Simulation summary

Al$_{3}$TaN$_{4}$ (P6$_{3}$/mmc) | DD-r2SCANH with spin-orbit coupling | calculated band-gap energy: 2.7 eV
Si34B2C35O (Pmm2) | the study of doping limits (r2SCAN, against HSE06's band edges) | Fermi-level limit for hole doping, measured upward from the top of the valence band: 1.51 eV | upper limit of the Fermi level under n-type doping, measured down from the CBM: -0.29 eV | lesser of the p-type doping limit above E$_{V}$ and the n-type doping limit below E$_{C}$: -0.29 eV
ReSb5O12(SO4)4 (P-1) | HSE06, on the structure from r2SCAN+rVV10 | electronic contribution to the relative permittivity at the HSE06 level: 3.55
Ta14HgTe2Se2 (P-4m2) | r2SCAN+rVV10 | modulus of elasticity in shear: 24 GPa | modulus of elasticity: 62 GPa
Pm$_{2}$Cd$_{3}$F$_{12}$ (P$\bar{3}$), hydrogen interstitial defect (H$_\text{i}$) | the study of a defect in HSE06 (with r2SCAN+rVV10's lattice and size correction) (remark: 4f levels left out) | HSE06 acceptor ionisation energy of the defect, measured from the top of the valence band: 5.66 eV | HSE06 defect formation energy of interstitial hydrogen in the +1 charge state (Fermi level at the VBM, H$_{2}$ gas reservoir): -3.70 eV
Fe$_{3}$Pt (P4/mmm) | DFT-r2SCAN | magnetization M: 2.2 Bohr magnetons per atom; vs observed: Fe3Pt (Cu3Au (L1_2) type, ordered, Pm-3m): saturation moment per atom 2.2 μB (extrapolated to 0 K, magnetization)
Ir$_{2}$Zn$_{2}$B (100) (Immm) | DFT-r2SCAN | surface energy: 1.2 J m⁻²
FeRhAl2 (I4/mmm), neutral Fe vacancy, Fe-rich | DFT-r2SCAN | energy of formation: 0.4 eV
Pd$_{5}$Cu$_{2}$Si (100) (Pbam) | DFT-r2SCAN | surface energy: 1.6 J m⁻²
Mg$_{2}$Pd$_{6}$B (P6$_{3}$mc) | DFT-r2SCAN | magnetization M: 0.0 Bohr magnetons per atom
PbO2 (Pnnm) | DFT-r2SCAN | V/N: 14 Å³ per atom; vs observed: PbO2 (P42/mnm): volume 13.88 Å³/atom (diffraction)
Be$_{10}$Ge$_{3}$Te$_{16}$ (110) (P$\bar{4}$3n) | r2SCAN+rVV10 | surface energy: 0.6 J m⁻²
Y$_{8}$AgIn$_{7}$O$_{24}$ (2$\bar{1}$0) (P$\bar{1}$) | DFT-r2SCAN | surface energy: 1.2 J m⁻²
Cs$_{2}$HgCl$_{4}$ (Pnma) | DD-r2SCANH with spin-orbit coupling | calculated band-gap energy: 6.0 eV
Ca$_{23}$GeSb$_{8}$(BO$_{3}$)$_{8}$ (10$\bar{1}$1) (P3) | DFT-r2SCAN | surface energy: 0.9 J m⁻²
CsIn$_{9}$As$_{8}$Te$_{2}$ (I$\bar{4}$m2) | DFT-r2SCAN | magnetization M: 0.0 Bohr magnetons per atom
KSr$_{5}$Cr$_{8}$P$_{8}$ (Amm2) | r2SCAN+rVV10 | ΔH$_{f}$: -0.8 eV per atom
HgGaS2Cl (Cmc21) | QSGW with the vertex | E$_{g}$ (QSGW with vertex corrections): 2.72 eV | minimum direct band gap from QSGW with vertex corrections: 2.72 eV
MgBe$_{3}$Te$_{4}$ (Pmn2$_{1}$), substitutional antimony on the tellurium site (SbTe) | r2SCAN, against HSE06's band edges | acceptor transition level of the dopant relative to the valence-band maximum: 0.88 eV | distance of the deepest charge transition level from the closer band edge: 0.88 eV
LiCuSiS$_{3}$ (C222$_{1}$) | DFT-HSE06 | calculated lowest direct bandgap: 3.27 eV | mass density: 2.91 g/cm^3 | E$_{hull}$ (compound itself excluded from the hull): 2 meV atom⁻¹
Sc$_{4}$Zr$_{9}$S$_{24}$ (Cm) | r2SCAN+rVV10 | V/N: 22 Å³ per atom
BaLaAu$_{3}$ (111) (Cmcm) | DFT-r2SCAN | surface energy: 0.7 J m⁻²
TiNb5Ge6Sb5Te (P4mm) | DFT-r2SCAN | mass density: 8.11 g/cm^3 | atomization energy per atom: 4.57 eV per atom | electronic density of states at the Fermi level N(E$_{F}$): 0.289 per eV per atom
B8 BaO | DFT-HSE06 | calculated lowest direct bandgap: 3.91 eV | calculated E$_{g}$ (with SOC): 3.65 eV; vs observed: BaO (NaCl structure, Fm-3m): band gap 3.98 eV (2 K, direct, at X); BaO (NaCl type, Fm-3m): smallest direct gap 3.98 eV (single crystal, 2 K, direct gap at X point)